Calculated properties

| compound | space group | method | volume [Å³ per atom] | measured |
|---|---|---|---|---|
| TiTe | Pnma | HISS | 21.2 | TiTe (P63/mmc): volume 20.34 Å³/atom (diffraction) |